Calculated properties

ThIrSi3 (100) surface (I4mm, tetragonal), 6.4 Å thick film
functional: DFT-r2SCAN
work function Φ: 4.11 eV

ordered Ag2HgSnSe0.5S1.5Te2 (Cm, monoclinic)
functional: DFT-PBEsol
mixing enthalpy with respect to Fmm2 Ag2HgSnSe2Te2 and Fmm2 Ag2HgSnS2Te2: -0.231 meV/atom

BaSr2Zn4 (Immm, orthorhombic)
functional: DFT-HSE06
calculated VBM–CBM gap: 0.00 eV

WMo2Cr (110) surface (P4mm, tetragonal), 6.5 Å thick film
functional: DFT-r2SCAN
average distance from each atom to its closest neighbor: 2.567 Å
slab thickness d between the centres of the outermost atoms: 4.360 Å
shortest nearest-neighbor distance: 2.490 Å

CsVS3, (100)-oriented slab, roughly 10 angstroms thick, using the ordered phase's crystallographic axes, outermost sulfur atoms replaced by selenium
functional: DFT-HSE06
valence band maximum below the vacuum level: 4.64 eV

ScCu6O8 (Fm-3m, cubic), neutral interstitial copper (Cu_i), 60-atom supercell
functional: DFT (LDA)
D(E) averaged from about 0.4 eV below to about 0.4 eV above EF: 0.433 states/eV per atom

ZrCo2Al (Fm-3m), (110) surface, 6.4 Å film
functional: HSE12s
remark: doubtful
D(E) averaged from about 0.2 eV below to about 0.2 eV above EF: 0.419 states/eV per atom

TiTa4NbC6 (P3m1)
functional: DFT-PBEsol
D(E) averaged from about 0.4 eV below to about 0.4 eV above EF: 0.321 states/eV per atom

AgNCO (Cmcm, orthorhombic), substitutional chlorine on the oxygen site (Cl_O), 8.33% Cl substitution
functional: HISS
calculated maximum bandgap in the neighbourhood of the Fermi energy: 3.164 eV
calculated highest occupied to lowest unoccupied eigenvalue gap: 0.265 eV
largest local spin magnetic moment μ_spin: 0.274 Bohr magnetons
observed: undoped AgNCO (Cmcm): optical gap = 4.0 eV (optical)

Ta3W2N5 (Amm2), neutral N vacancy (site 1 of 5), 50-atom cell, from the pure elements
functional: DFT-PBEsol
formation enthalpy: 2.45 eV

Au2Cu3InSn6 (R-3), neutral In-on-Au antisite, 24-atom cell, from the pure elements
functional: optPBE-vdW
remark: doubtful: it includes the strain energy of another functional's geometry
formation enthalpy: 0.93 eV

BiSbSSeTe (Pm, monoclinic)
functional: PET-OMat-S+D3(BJ) (machine-learned potential)
cell volume per atom: 28.6 Å³ per atom

ScPtPdIn (F-43m)
functional: TM
calculated VBM–CBM gap: 0.00 eV

CoNi3Cu2 (Pmn21), (100) surface, 6.2 Å film
functional: EAM (force field)
E_surf: 1.94 J/m2

NaLaTiO4 (P4/nmm)
functional: HSE12s
calculated VBM–CBM gap: 4.65 eV

Ti4Co3 (R-3, rhombohedral), neutral vacant titanium site (Va_Ti) (next to 8 Ti), 28-atom simulation cell, Ti-rich chemical potentials
functional: vdW-DF2
remark: doubtful: it includes the strain energy of another functional's geometry
formation enthalpy: -0.81 eV

LaPtAuAl2, (100)-oriented slab, thickness: approx. 9 Å, indexing: ordered cell
functional: DFT-HSE06
calculated VBM–CBM gap: 0.00 eV

LaYRhCu (110) surface (F-43m, cubic), 12.3 Å thick film
functional: PET-OMAD-S (machine-learned potential)
E_surf: 0.83 J/m2

In3GaNAs3 (Cm), (010) surface, 6.0 Å film
functional: DFT-r2SCAN
valence band maximum below the vacuum level: 5.21 eV

Hf2Sn2S3Se5 (P3m1), As substituting for Se (site 3 of 5), 1 in 15
functional: HSE06+D3(BJ)
remark: doubtful: it includes the strain energy of another functional's geometry
substitution energy E_sub: 2.47 eV

Ca5AuZn4 (P4/mmm, tetragonal)
functional: PBEsol+SOC
stiffness matrix element C33: 53.68 GPa
stiffness matrix element C44: 30.92 GPa
Voigt-Reuss-Hill Poisson ratio ν_VRH: 0.263

Ca4MgTe5 (Immm, orthorhombic)
functional: DFT-r2SCAN
hole effective mass (harmonic mean over directions): 0.355 mₑ
G_VRH: 26.52 GPa
Hill Young's modulus EH: 65.59 GPa
Voigt-Reuss-Hill Poisson ratio ν_VRH: 0.237
polycrystalline P-wave velocity: 4.202 km/s
transverse wave speed cT in a polycrystalline solid: 2.468 km/s

Ni2CuSb (Fm-3m), neutral Cu vacancy, 32-atom cell
functional: DFT-HSE06
D(E) averaged from about 0.4 eV below to about 0.4 eV above EF: 0.349 states/eV per atom

beta-cristobalite SiO2 (I-42d), Pd substituting for Si, 1 in 16
functional: DFT-PBEsol
cell spin magnetic moment: 2 Bohr magnetons
largest local spin magnetic moment μ_spin: 0.779 Bohr magnetons

BaYB12 (Fm-3m, cubic), substitutional lanthanum on the barium site (La_Ba), on 1 of 4 sublattice sites
functional: r2SCAN+SOC
D(E) averaged from about 0.4 eV below to about 0.4 eV above EF: 0.092 states/eV per atom

Pb2HgS2I2 (C2/m, monoclinic)
functional: PET-MAD-S 1.6+D3(BJ) (machine-learned potential)
bulk elastic modulus: 23 GPa

Pb2Sn2S3Te (P-1), (100) surface, 13.8 Å film
functional: DFT-r2SCAN
remark: doubtful: the cells may differ in a second way, such as a distortion that only some of them made, so their differences needn't come from the stated change
calculated minimum direct band gap: 1.237 eV

Hf7C3 (R-3m), Sc substituting for Hf (site 2 of 4), 1 in 28
functional: MS-B86bl
D(E) averaged from about 0.4 eV below to about 0.4 eV above EF: 0.583 states/eV per atom

TaW3Si8 (C2/m, monoclinic)
functional: PET-OMat-S (machine-learned potential)
ΔHf: -0.35 eV/atom

delafossite PdCoO2 (R-3m, rhombohedral), substitutional calcium on the palladium site (Ca_Pd), on 1 of 7 sublattice sites
functional: vdW-DF3-opt1
remark: doubtful: it includes the strain energy of another functional's geometry
substitution energy E_sub: -2.78 eV

Na4AgI5 (R-3m, rhombohedral)
functional: DFT-r2SCAN
unit cell dimension a: 4.519 Å
lattice parameter c: 55.31 Å

ordered Mg0.5Cd1.5Hf2Pt3 (Pm, monoclinic)
functional: PET-MAD-S 1.6 (machine-learned potential)
transverse wave speed cT in a polycrystalline solid: 1.514 km/s
Debye temperature from elastic constants: 190.9 K